DFT results

Calculations on LiNbRhIn (space group F-43m) with rSCAN yield a calculated energy band gap of 0.7 eV. Calculations on PbSiAs2 (space group #122) with DFT (r2SCAN) yield a volume of 25 A^3/atom. With DFT (LDA), we obtain for SnSe (space group #42) (under an applied pressure of 3 GPa) a lowest zone-centre optic mode frequency (negative when imaginary) of 45.31 cm-1. Calculations on MgHgSeTe (space group #160) with WC yield a calculated energy band gap of 0.2 eV. Calculations on ScGaWO6 (space group #163) with DFT-PBEsol yield a calculated minimum vertical band gap of 2.578 eV. With HSE03, we obtain for HfZr2 (space group P6/mmm) a lowest zone-centre optic mode frequency (negative when imaginary) of 104.4 cm-1. Calculations on SrLaAuSTe2 (space group #63) (-1.6% biaxial strain parallel to (001)) with DFT-PBEsol yield a lowest zone-centre optic mode frequency (negative when imaginary) of 34.76 cm-1. Calculations on Rb2KTlI4 (space group P2/m) (-2.4% uniaxial strain along [100]) with DFT (r2SCAN) yield a longest Tl–neighbour distance in the first coordination sphere of 3.563 Å and a mean strain normal to the load axis of 0.884 %. With BLYP, we obtain for RbLiSnCl6 (space group #149) a conduction-band effective mass of 1.02 m_0. Calculations on Hf3NbN4 (space group P-6m2) with DFT (LDA) yield a density of states N(E) averaged over approximately EF ± 0.2 eV of 0.343 states/eV per atom. With DFT-PBEsol, we obtain for Lu2Hf2O5Se2 (space group #139) a C13 of 96.06 GPa, a C33 of 201.4 GPa, a C44 of 36.43 GPa, a Poisson's ratio (Hill) of 0.318, a longitudinal wave velocity of the polycrystalline aggregate of 4.863 km/s and a transverse acoustic velocity vT in polycrystalline form of 2.513 km/s. With vdW-DF2, we obtain for In4N2PAs (space group I-4) a volume of 23 A^3/atom. With DFT-PBEsol, we obtain for ZnTiO3 (space group #62) a volume of 10 A^3/atom. Calculations on AgHg2InS4 (space group #121) (+2% uniaxial strain parallel to [001]) with DFT-PBEsol yield a ΔE vs. the undeformed cell of 0.784 meV per atom and a uniaxial stress (tension positive) of 0.518 GPa. Calculations on Pd2Cd3 (space group #164) with SG4 yield a density of states N(E) averaged over approximately EF ± 0.2 eV of 0.389 states/eV per atom, a polycrystalline shear modulus in the Voigt-Reuss-Hill approximation of 24.98 GPa, a Young's modulus E in the Hill approximation of 69.25 GPa, a C11 of 138.1 GPa, a C12 of 91.25 GPa and a C13 of 66.35 GPa. Calculations on Y2ZrP3 (space group #139) with MACE-MPA-0 (machine-learned potential) yield a lowest zone-centre optic mode frequency (negative when imaginary) of 96.33 cm-1. Calculations on TaTiSi (space group #63) with MACE-MPA-0 (machine-learned potential) yield a polycrystalline shear modulus in the Voigt-Reuss-Hill approximation of 79.30 GPa, a Young's modulus E in the Hill approximation of 206.0 GPa, a Poisson's ratio (Hill) of 0.299, a longitudinal wave velocity of the polycrystalline aggregate of 5.550 km/s, a transverse acoustic velocity vT in polycrystalline form of 2.972 km/s and a Debye characteristic temperature from elastic data of 393.5 K. With r2SCAN-L, we obtain for PbTiO3 (space group #11) (+3% biaxial strain parallel to (100)) a calculated minimum vertical band gap of 3.183 eV. Calculations on ordered Zr2As0.5P0.5 (space group #74) with MACE-MPA-0 (machine-learned potential) yield a bulk modulus B0 of 158 GPa. Calculations on orthorhombic Cu2ZnSiS4 (under an applied pressure of 2.5 GPa) with DFT-PBEsol yield a static dielectric constant κ of 10. With DFT-PBEsol, we obtain for inverse spinel Mg2TiO4 (space group Imma) (remark: without LO-TO splitting) a highest phonon wavenumber at q = 0 (without LO–TO splitting) of 688 cm-1. Measurements on Mg2TiO4 (alloy, Fd-3m) find a highest zone-centre phonon of 728 cm⁻¹ (Raman spectroscopy). Calculations on SrPtWO6 (space group P312) with PET-OMAD-S (machine-learned potential) yield a C44 of 38.19 GPa, a Poisson's ratio (Hill) of 0.338, a longitudinal wave velocity of the polycrystalline aggregate of 4.533 km/s, a transverse acoustic velocity vT in polycrystalline form of 2.244 km/s and a Debye characteristic temperature from elastic data of 311.1 K. Calculations on Cd3Sn3S2Se4 (space group #164) with DFT-PBEsol yield a volume of 23 A^3/atom. Calculations on SrNbSbO6 (space group Cm) with DFT (r2SCAN) (remark: without LO-TO splitting) yield a highest phonon wavenumber at q = 0 (without LO–TO splitting) of 847 cm-1. Calculations on Sc2RuNi (space group P4/mmm) (at 10 GPa) with DFT-PBEsol (remark: doubtful) yield an avg. Fermi velocity vF of 3.996 10⁵ m/s. With hybrid DFT (HSE06), we obtain for Mg4RhPd2Au (space group R-3m) (-2% uniaxial strain along [0001]) a calculated energy band gap of 0.0 eV. Calculations on InGa4Sb5 (space group I-4m2) with GW (G0W0@HSE06) yield a calculated energy band gap of 0.8 eV. With N12, we obtain for Rb3TaSeTe3 (space group R3m) (remark: doubtful: it includes the strain energy of another functional's geometry) a formation energy of -0.8 eV atom⁻¹. Calculations on KRbSrCd2S4 (space group #8) with PET-OMat-S+D3(BJ) (machine-learned potential) yield a formation energy of -1.3 eV atom⁻¹. Calculations on ScPt2Zn3 (space group P6/mmm) (+0.5% biaxial strain in the (0001) plane) with PET-MAD-S 1.6 (machine-learned potential) yield a volume of 16 A^3/atom. With DFT-PBEsol, we obtain for SnZn3Se2STe (space group #8) a mh* (harmonic average over directions) of 0.563 m_0, a polycrystalline shear modulus in the Voigt-Reuss-Hill approximation of 17.42 GPa, a Young's modulus E in the Hill approximation of 46.47 GPa, a Poisson's ratio (Hill) of 0.334 and a longitudinal wave velocity of the polycrystalline aggregate of 3.619 km/s. With DFT (LDA), we obtain for half-Heusler HfIrSb (space group #216) a formation energy of -0.9 eV atom⁻¹.